DFT results

Compound  Symmetry  Case  Theory  Remark  Result  measured
trigonal Ga2AlAg3S6  P31m, trigonal  -  DFT-r2SCAN  -  volume 18.7 Å³/atom  -
tetragonal Na4RbCs3Se2Te2  I4mm, tetragonal  -  DFT-r2SCAN  -  density 3.757 g/cm³; mean distance to the nearest neighbour 3.260 Å; lattice constant a 7.235 Å; lattice constant c 16.71 Å; mean distance from Rb to its 9 nearest neighbours 3.855 Å; mean distance from Cs to its 9 nearest neighbours 3.831 Å  -
NbCo4Al  F-43m  -  MACE-MPA-0 (machine-learned potential)  -  bulk modulus 203 GPa  -
CuAgZnGeS4  I-4  on the lattice of CuAgZnSnS4  DFT-r2SCAN  without LO-TO splitting  top optical phonon 333 cm-1  -
tetragonal Bi2AgAu3  I4/mmm, tetragonal  -  DFT-r2SCAN  without LO-TO splitting  top optical phonon 127 cm-1  -
hexagonal Pd6Ge2Si  P-6, hexagonal  -  DFT-PBEsol  -  phonon-limited resistivity at 300 K 21.6 μΩ cm  -
rhombohedral NiCaF6  R-3, rhombohedral  uniaxially strained by +1.5% along [1-100]  DD-r2SCANH  -  computed smallest direct gap 6.774 eV  -
orthorhombic GaRuMg  Pmmm, orthorhombic  -  SevenNet-l3i5 (machine-learned potential)  -  energy of formation -0.25 eV/atom  -
TiNi2In  Fm-3m  -  DFT-r2SCAN  -  volume 14.0 Å³/atom  -
tetragonal AuPt2Mo  P4/mmm, tetragonal  -  OFR2  -  energy of formation -0.24 eV/atom  -
triclinic AuRbSeSO8  P1, triclinic  -  DFT-r2SCAN  -  mean electronic relative permittivity 3.162; long-wavelength refractive index (mean over directions) 1.778  -
ZrCuGa  F-43m  -  DFT-PBEsol  -  density of states within about 0.2 eV of the Fermi level 0.073 states/eV per atom; shear modulus (Hill average) 64.94 GPa; Young's modulus (Hill average) 166.1 GPa; elastic constant C11 213.8 GPa; elastic constant C12 80.70 GPa; elastic constant C44 63.88 GPa  -
Al5As4Sb  I-4m2  +0.5% uniaxial strain along [001]  DFT-PBEsol  -  volume 24.2 Å³/atom  -
SrO  P63/mmc  -  rigid-ion Morse (force field)  -  volume 17.2 Å³/atom  SrO (Fm-3m): volume = 17.18 Å³/atom (diffraction)
rhombohedral In2HgSe2  R-3m, rhombohedral  -  PET-OMAD-S (machine-learned potential)  doubtful: it relaxed to a cell whose proportions differ from the given one's by over 8%  lowest optical phonon at the zone centre (negative if imaginary) 18.51 cm⁻¹  -
tetragonal Ni2Cu2Ti  I4/mmm, tetragonal  -  DFT-r2SCAN  -  energy of formation -0.02 eV/atom  -
orthorhombic MgGeZn2SO3  Pmm2, orthorhombic  -  DFT (LDA)  -  volume 16.0 Å³/atom  -
monoclinic MoMgSe4  C2/c, monoclinic  -  r2SCAN+rVV10  without LO-TO splitting  top optical phonon 333 cm-1  -
monoclinic PtS2Cl2  C2/m, monoclinic  -  r2SCAN+D3(BJ)  -  lattice constant a 13.43 Å; lattice constant b 3.593 Å; lattice constant c 4.348 Å; density 5.285 g/cm³; mean distance to the nearest neighbour 2.231 Å; mean distance from Pt to its 6 nearest neighbours 2.373 Å  -
monoclinic Cd4PbTe2Se3  Cm, monoclinic  -  DFT (LDA)  -  energy of formation -0.39 eV/atom  -
3C-SiC  F-43m  +1.5% biaxial strain in the (110) plane, other dimensions held  DFT-r2SCAN  -  energy relative to the unstrained cell 8.554 meV/atom; mean in-plane stress, positive in tension 8.575 GPa  -
cubic KPN2  Fd-3m, cubic  -  DFT-PBEsol  without LO-TO splitting  top optical phonon 1318 cm-1  -
tetragonal ordered Cd0.4Zn0.6Te  I-4m2, tetragonal  [100]–[001] shear strain: +2.4%  DFT-r2SCAN  without LO-TO splitting  top optical phonon 189 cm-1  -
monoclinic YClIBr  C2, monoclinic  -  DFT (LDA)  -  mean electron mass 0.99 m_e  -